Simulation summary

Task: estimate the r2SCAN result for Zr₃B₄S (P6̄m2, hexagonal).
Answer: volume 12 Å³ per atom

Task: estimate the r2SCAN+rVV10 result for Nb₄Ba₃O₁₂ (Im3̄m, cubic).
Answer: volume 14 Å³ per atom

Q: What does r2SCAN+U give for MoLi₄O₅ (C2/c, monoclinic)?
A: The volume is 9 Å³ per atom.
When MoLi4O5 (P-1) is measured, the volume is 8.91 Å³/atom (diffraction).

Task: estimate the r2SCAN+D4 result for Zn₃Cu₄As₂ (I4/mmm, tetragonal).
Answer: volume 14 Å³ per atom

Q: What does r2SCAN+D4 give for Bi₂YSe₄ (R3̄m, rhombohedral)?
A: The volume is 29 Å³ per atom.

Q: What does r2SCAN give for AlGaYN₃ (Cc, monoclinic)?
A: The volume is 13 Å³ per atom.

Q: What does r2SCAN give for Au₃V₂N (P3̄m1, trigonal)?
A: The volume is 14 Å³ per atom.

Task: estimate the PBEsol result for Al₃Zn₃Ti₂ (Pmmm, orthorhombic).
Answer: volume 15 Å³ per atom

Task: estimate the r2SCAN+rVV10 result for GaLiTe₂ (P3m1, trigonal).
Answer: volume 29 Å³ per atom

Q: What does r2SCAN give for Li2AsP (P21/c)?
A: The volume is 17 Å³ per atom.

Q: What does r2SCAN give for SnICl (P3m1, trigonal)?
A: The volume is 37 Å³ per atom.

Task: estimate the HSE06 result for SnTi₂Ra₃O₉ (P3̄m1, trigonal).
Answer: volume 14 Å³ per atom

Task: estimate the HSE06 result for BaGa2SnO6 (P63/m).
Answer: volume 15 Å³ per atom

Task: estimate the r2SCAN result for LaSbO (P2₁/m, monoclinic).
Answer: volume 24 Å³ per atom

Task: estimate the vdW-DF3-opt2 result for Pd₂Na₄TeSe₂S (Cm, monoclinic).
Answer: volume 23 Å³ per atom

Task: estimate the r2SCAN result for Hf₃Se (Cmcm, orthorhombic).
Answer: volume 20 Å³ per atom